Task: estimate the PBEsol result for orthorhombic Hg2CdSeTe2 in Imm2, #44.
Answer: ΔHf -0.3 eV per atom

Task: estimate the PBE+D3(BJ) result for Se in Pm-3m.
Answer: V/N 22 Å³ per atom
When Se (P21/c) is measured, the volume is 30.13 Å³/atom (diffraction).

Task: estimate the PET-OMat-S (machine-learned potential) result for tetragonal scandium indium nitride Sc3InN4 in P4/mmm, #123.
Answer: V/N 12 Å³ per atom

Task: estimate the PBE result for orthorhombic tungsten chromium boride WCr2B3 in Cmcm, #63.
Answer: electronic density of states near the Fermi level (within about 0.4 eV) 0.647 states/eV per atom and ΔE vs. Amm2 order -4.413 meV/atom

Q: What does PBE give for trigonal yttrium scandium gallium nitride YScGaN3 in P3m1, #156 (ε_biax = -3% in the (0001) plane) (remark: without LO-TO splitting)?
A: The highest-frequency Γ mode without LO–TO splitting is 632 cm⁻¹.

Q: What does PBE give for orthorhombic Mg6SiSnGe in Imm2, #44 (ε_biax = +1.6% in the (010) plane)?
A: The unit cell dimension a is 4.698 Å, the b lattice parameter is 6.481 Å, the lattice parameter c is 14.04 Å, the ρ_calc is 2.838 g cm⁻³, the ⟨dNN⟩ is 2.806 Å and the shortest Ge–neighbor distance in the first coordination shell is 2.808 Å.

Q: What does PBE+D3(BJ) give for tetragonal zinc selenide ZnSe in P4/nmm, #129 (ε_biax = +3% in the (001) plane)?
A: The relative change in the (001) interplanar spacing is -5.199 %.

Q: What does WC give for cubic LiCd intermetallic in Fd-3m, #227 (at the lattice parameters of LiAl)?
A: The electronic density of states near the Fermi level (within about 0.2 eV) is 0.295 states/eV per atom and the average band velocity magnitude at EF is 11.07 10⁵ m/s.

Q: What does PET-OMAD-S (machine-learned potential) give for orthorhombic Sc2PtCdZn2 intermetallic in Amm2, #38?
A: The compression modulus is 106 GPa.

Q: What does r2SCAN give for La3AlO6 in P3m1 (remark: doubtful: it includes the strain energy of another functional's geometry)?
A: The ΔHf is -3.3 eV per atom.

Q: What does HSE06 give for trigonal Mg2Zn2S3Se in P3m1, #156 (ε_biax = +1.6% in the (0001) plane)?
A: The theoretical energy gap is 3.1 eV.

Q: What does LDA give for tetragonal molybdenum iron gallium germanide MoFeGa2Ge2 in P-4m2, #115 (uniaxially strained by -0.8% along [100])?
A: The V/N is 15 Å³ per atom.

Task: estimate the PBE+U result for rhombohedral cesium silver nickel fluoride Cs2AgNiF6 in R-3m, #166.
Answer: V/N 18 Å³ per atom

Task: estimate the PBE0@PBE result for rhombohedral Ag2AlBZrO6 in R3m, #160.
Answer: theoretical energy gap 3.3 eV

Task: estimate the PBE result for Pb2NiMoO6 in Fm-3m.
Answer: maximum site-projected spin moment 1.613 μ_B

Q: What does PBE give for monoclinic Pt4SiGe3 in Pm, #6 (+1% (100) biaxial strain, out-of-plane dimension fixed)?
A: The theoretical energy gap is 0.0 eV.

Task: estimate the MACE-MPA-0+D3(BJ) (machine-learned potential) result for monoclinic RuPtGeSi in P2_1, #4 (ε_biax = -2.25% in the (010) plane).
Answer: energy relative to the unstrained structure 10.11 meV/atom and ⟨σ∥⟩ (tension positive) -5.050 GPa

Q: What does HSE06@PBE give for trigonal Hf3Zr2S3Se7 in P3m1, #156 (+1.5% (0001) biaxial strain, out-of-plane dimension fixed)?
A: The theoretical energy gap is 1.3 eV.

Task: estimate the PBEsol result for tetragonal hafnium nitride Hf4N3 in I4/mmm, #139.
Answer: electronic density of states near the Fermi level (within about 0.2 eV) 0.431 states/eV per atom

Task: estimate the GW (G₀W₀@PBE) result for cubic In4AsP3 in P-43m, #215.
Answer: theoretical minimum direct energy gap 0.576 eV

Q: What does SevenNet-0 (machine-learned potential) give for tetragonal AgZr2 intermetallic in I4/mmm, #139?
A: The V/N is 22 Å³ per atom.
Measurements on it find a volume of 21.08 Å³/atom (diffraction).

Task: estimate the r2SCAN result for rhombohedral Li2TiTeO6 in R3, #146 (remark: doubtful: two programs disagree under PBEsol).
Answer: harmonic average of the effective mass of holes over crystal directions 2.312 m_0

Task: estimate the PBE result for orthorhombic cobalt boride CoB in Pnma, #62 (uniaxially strained by +2.4% along [010]).
Answer: unit cell dimension a 5.125 Å, b lattice parameter 3.138 Å, lattice parameter c 3.900 Å, ρ_calc 7.385 g cm⁻³, ⟨dNN⟩ 1.972 Å and shortest Co–neighbor distance in the first coordination shell 2.069 Å
Experimentally, CoB (Pnma) has a = 5.25, b = 3.042, c = 3.956 Å (powder X-ray diffraction, on the paper's own axes). Experimentally, unstrained CoB (orthorhombic, Pnma) has a density of 7.25 g/cm³.

Task: estimate the rev-vdW-DF2 result for hexagonal vanadium molybdenum telluride VMoTe4 in P-6m2, #187 (at the lattice parameters of WMoTe4).
Answer: total magnetic moment per atom 0.1 μB per atom

Q: What does PBE+D3(BJ) give for monoclinic W4SeS7 in Cm, #8 (ε_biax = -1.2% in the (100) plane)?
A: The theoretical energy gap is 0.9 eV.

Task: estimate the PBEsol result for SnGeSi6 in P-42m (remark: without LO-TO splitting).
Answer: highest-frequency Γ mode without LO–TO splitting 475 cm⁻¹

Q: What does PBEsol give for polar orthorhombic HfO2 in Pca2_1, #29 (ε_biax = +1% in the (001) plane)?
A: The electron effective mass m* is 1.79 m_0.

Task: estimate the PBE result for cubic copper chromium aluminum telluride CuCr4AlTe8 in F-43m, #216 (remark: without LO-TO splitting).
Answer: highest-frequency Γ mode without LO–TO splitting 281 cm⁻¹

Q: What does SevenNet-l3i5 (machine-learned potential) give for cubic LaPtCdCu intermetallic in F-43m, #216 (remark: without LO-TO splitting)?
A: The highest-frequency Γ mode without LO–TO splitting is 120 cm⁻¹.

Q: What does GLLB-SC give for NaLiSe in F-43m (-2.25% biaxial strain in the (001) plane)?
A: The electron effective mass m* is 0.31 m_0.

Task: estimate the PBEsol result for hexagonal Mg2Dy intermetallic in P6_3/mmc, #194.
Answer: total magnetic moment per atom 1.6 μB per atom

Task: estimate the MACE-MPA-0 (machine-learned potential) result for In8P3As5 in Pm (Pm order with 54% unlike pairs).
Answer: ΔHf -0.2 eV per atom